Calculated properties

| Formula | Space group | Case | experimental value | Theory | Volume per atom [Å³/atom] |
|---|---|---|---|---|---|
| AgCu2AuSn2 | I4mm | - | - | DFT (PBE) | 18.9 |
| Pd (palladium) | Fm-3m | at p = 20 GPa | Pd (Fm-3m) at ambient pressure: volume 14.71 Å³/atom (diffraction) | LAK | 14.6 |